In3GaAl2As6 [Cm]
functional: vdW-DF-cx
average volume per atom: 25.6 Å³/atom

Cu2HgGeSe2Te2 [Amm2], +3.6% uniaxial strain along [100]
functional: GAM
average volume per atom: 29.2 Å³/atom

MgCdZnSe2S [P1], P1 ordered phase, 56% dissimilar pairs
functional: PBEsol
average volume per atom: 24.3 Å³/atom

Rh4Zn3Bi [I4/mmm]
functional: PBEsol
average volume per atom: 14.4 Å³/atom

CrRh6Ru [P4/mmm]
functional: PBEsol
average volume per atom: 13.3 Å³/atom

Zr3TiTa2Ge4 [Amm2]
functional: HSE06
average volume per atom: 17.7 Å³/atom

AuCu2In2 [I4mm]
functional: HSE06
average volume per atom: 18.0 Å³/atom

AgInTeS [I212121], +2% strain applied along the [100] axis
functional: r2SCAN
average volume per atom: 29.0 Å³/atom

Li10Zn4O9 [P42/nmc], (001) in-plane biaxial strain of +1%
functional: r2SCAN
average volume per atom: 9.5 Å³/atom

V2Pd3Au3 [Fmmm]
functional: r2SCAN
average volume per atom: 15.9 Å³/atom

NbCo2Ag [P4/mmm], P4/mmm ordered phase, 33% dissimilar pairs
functional: r2SCAN
average volume per atom: 13.8 Å³/atom

NaCd2GaO4 [I-42m]
functional: PBEsol
average volume per atom: 14.6 Å³/atom

B4NP2Sb [Pmm2]
functional: PBEsol
average volume per atom: 11.4 Å³/atom

Ir3Al [I4/mcm], pressure: 10 GPa
functional: SevenNet-l3i5 (machine-learned potential)
average volume per atom: 13.8 Å³/atom

Ni4In5 [I4/mmm]
functional: r2SCAN
average volume per atom: 16.6 Å³/atom

MgSc2Ir [P4/mmm], (110) in-plane biaxial strain of +0.5%
functional: PET-OMAD-S (machine-learned potential)
average volume per atom: 19.8 Å³/atom

Lu3Ni2Cd2Ga4 [Pmmn]
functional: PBE
average volume per atom: 18.9 Å³/atom

Mn4Co3Ni [Amm2]
functional: PBEsol
average volume per atom: 10.1 Å³/atom

Ta4Nb3 [P6/mmm]
functional: PET-MAD-S 1.6 (machine-learned potential)
average volume per atom: 18.4 Å³/atom

SnHgS2 [R-3m], pressure: 1.5 GPa
functional: PET-MAD-S 1.6 (machine-learned potential)
average volume per atom: 22.1 Å³/atom

SnSi2 [I4/mmm]
functional: GFN1-xTB (tight binding)
average volume per atom: 16.7 Å³/atom

FeCo10Ni [Pmm2], pressure: 5 GPa
functional: PBEsol
average volume per atom: 10.2 Å³/atom

Sc2TaNbO8 [Pnc2], (001) in-plane biaxial strain of +2.4%
functional: r2SCAN
average volume per atom: 11.9 Å³/atom

Pd5CuIn4 [P4/mmm]
functional: PBEsol
average volume per atom: 16.2 Å³/atom

Sn3GeO4 [P2/c]
functional: MACE-MPA-0 (machine-learned potential)
average volume per atom: 17.8 Å³/atom

B5H9 [I4mm]
functional: rev-vdW-DF2
remark: doubtful
average volume per atom: 9.0 Å³/atom
lab value: volume = 9.85 Å³/atom (diffraction)

HfSi5N8 [I-4], (001) in-plane biaxial strain of +1%
functional: GFN1-xTB (tight binding)
average volume per atom: 11.1 Å³/atom

ScPb2VO6 [P4/mmm]
functional: PET-OMat-S (machine-learned potential)
average volume per atom: 13.0 Å³/atom

HT-TiPtGe [Pnma]
functional: HSE06
average volume per atom: 15.4 Å³/atom

B4NP2As [P3m1], pressure: 7.5 GPa
functional: HSE06
average volume per atom: 10.3 Å³/atom

CsCoO2 [Fd-3m]
functional: PBEsol
remark: doubtful
average volume per atom: 17.4 Å³/atom

GeH4 [P212121]
functional: rev-vdW-DF2
average volume per atom: 13.5 Å³/atom